First-principles data

## ordered Cu2ZnSnSe0.5S3.5 in Pm, No. 6
DFT-HSE06 results
theoretical VBM–CBM gap: 1.17 eV

## Sr2PtH4 in I4/mmm
DFT-HSE06 results
theoretical VBM–CBM gap: 1.40 eV

## AlCoRhNi in Pmmm, No. 47
optB88-vdW results
theoretical VBM–CBM gap: 0.00 eV

## BaSrMnWO6 in F-43m, No. 216
DFT-HSE06 results
theoretical VBM–CBM gap: 2.36 eV

## Ra2SrCaBr8 in C2/m
DFT-r2SCAN results
theoretical VBM–CBM gap: 4.61 eV

## Ca3GeO in Imma, No. 74
CAM-B3LYP results
theoretical VBM–CBM gap: 2.96 eV
observed: optical gap 0.8 eV (from a Tauc plot for a direct gap, at room temperature, by diffuse reflectance, on a pressed powder)

## Sr2MgAg in P4mm
DFT-r2SCAN results
theoretical VBM–CBM gap: 0.00 eV

## Nb3RuCN2 in Imm2, No. 44
MS-B86bl results
theoretical VBM–CBM gap: 0.00 eV

## TaTi4CN4 in P3m1, No. 156
DFT-HSE06 results
theoretical VBM–CBM gap: 0.00 eV

## ordered Cs0.5K0.5NaTe in P4mm, No. 99, under biaxial strain of -1.2% in the (110) plane
rSCAN results
theoretical VBM–CBM gap: 2.41 eV

## LiLa2NbO6 in P21/c, No. 14, ε_biax = +1% in the (001) plane, all other strains zero
DFT (LDA) results
theoretical VBM–CBM gap: 3.37 eV

## ordered BiAl0.75Ga0.25O3 in P-1, No. 2
DFT-HSE06 results
theoretical VBM–CBM gap: 3.66 eV

## BaPdO3 in P63/mmc, No. 194
DSH results
theoretical VBM–CBM gap: 4.42 eV

## ordered LiCl0.5I0.5 in I-42d, No. 122, under biaxial strain of +3% in the (001) plane
WC results
theoretical VBM–CBM gap: 4.26 eV

## Zr4PdAg in P4/mmm, No. 123
DFT-HSE06 results
theoretical VBM–CBM gap: 0.00 eV

## NaGaAs in C2/m
DFT (LDA) results
remark: doubtful: the gap is so narrow that the bands may be crossed or inverted
theoretical VBM–CBM gap: 0.11 eV

## Ac4AsPH4Br2 in C2/m, No. 12
TM results
theoretical VBM–CBM gap: 1.49 eV

## Al3Ru2 in P-3m1, No. 164, at the lattice parameters of Al3Ni2
DFT (LDA) results
theoretical VBM–CBM gap: 0.00 eV

## Cu3Te2 in P4mm, No. 99, at the lattice parameters of Ag3Te2
optB88-vdW results
theoretical VBM–CBM gap: 0.00 eV

## Ti2MoS5Se in Cm, No. 8, at the lattice parameters of W2MoS5Se
HSE06+D3(BJ) results
theoretical VBM–CBM gap: 0.00 eV

## hexagonal lanthana in P-3m1, No. 164, +1.5% strain along the [1-100] axis, no transverse cell relaxation
DFT-HSE06 results
theoretical VBM–CBM gap: 5.21 eV
observed: unstrained La2O3 (P-3m1): band gap 5.4 eV

## Ba2CdWO6 in I4/m, No. 87
N12-SX results
theoretical VBM–CBM gap: 4.83 eV

## ilmenite-type lithium tantalate in R-3, No. 148
DFT-HSE06 results
theoretical VBM–CBM gap: 6.05 eV
observed: LiTaO3 (R3c): band gap 4.53 eV (powder, diffuse reflectance)

## Sr2Au3Ga in Pmm2, No. 25
DFT-HSE06 results
theoretical VBM–CBM gap: 0.00 eV